According to HSE06 hybrid DFT, InGa2AlSb4 (Amm2) (-3% biaxial strain in the (100) plane) has a calculated min. direct gap of 0.671 eV, a strain energy per atom of 20.00 meV atom⁻¹ and a mean in-plane normal stress in the tension-positive convention of -3.634 GPa.
At the r2SCAN+rVV10 level, Y7InO12 (Pm, monoclinic) shows a calculated min. direct gap of 3.059 eV.
According to DFT-LDA, Na2TlPSe4 (I-42m) has a calculated min. direct gap of 1.774 eV.
At the HISS level, ordered Zn0.5Cd0.5S0.5Se0.5 (Cm, monoclinic) (under biaxial strain of +1% in the (001) plane) shows a calculated min. direct gap of 2.554 eV. In experiments on Zn0.5Cd0.5S0.5Se0.5 (wurtzite, P63mc), the band gap is 2.45 eV (film, 300 K, optical transmission).
At the HSE06 hybrid DFT level, CdAl4As4S (R3m, rhombohedral) (under biaxial strain of +1.5% in the (0001) plane) shows a calculated min. direct gap of 2.349 eV.
According to r2SCAN meta-GGA, Li4CdN2 (R-3m, rhombohedral) has a calculated min. direct gap of 1.731 eV.
According to optB86b-vdW, RbMgSbI6 (P312, trigonal) has a calculated min. direct gap of 2.534 eV.
At the HSE06+D3(BJ) level, GaS (R-3m) (-3% uniaxial strain along [11-20]) shows a calculated min. direct gap of 2.896 eV. Measurements on GaS (3-layer polytype, R-3m) find a band gap of 2.55 eV (film, room-temperature photoluminescence).